First-principles data

Ba2HfO4 [I4/mmm] by r2SCAN, at 300 K with vibrations -> phonon-corrected volume V at room temperature from the r2SCAN meta-GGA 16.90 Å³ per atom
hexagonal ScTaN₂ [P6₃/mmc, #194] by r2SCAN, at 300 K with vibrations -> phonon-corrected volume V at room temperature from the r2SCAN meta-GGA 10.81 Å³ per atom
cubic La₆FeSn₂ [Fm-3m, #225] by r2SCAN, at 300 K with vibrations -> phonon-corrected volume V at room temperature from the r2SCAN meta-GGA 31.28 Å³ per atom
SmAlO₃ perovskite by r2SCAN, at 300 K with vibrations -> phonon-corrected volume V at room temperature from the r2SCAN meta-GGA 10.56 Å³ per atom; vs measured: volume 10.46 Å³/atom (diffraction)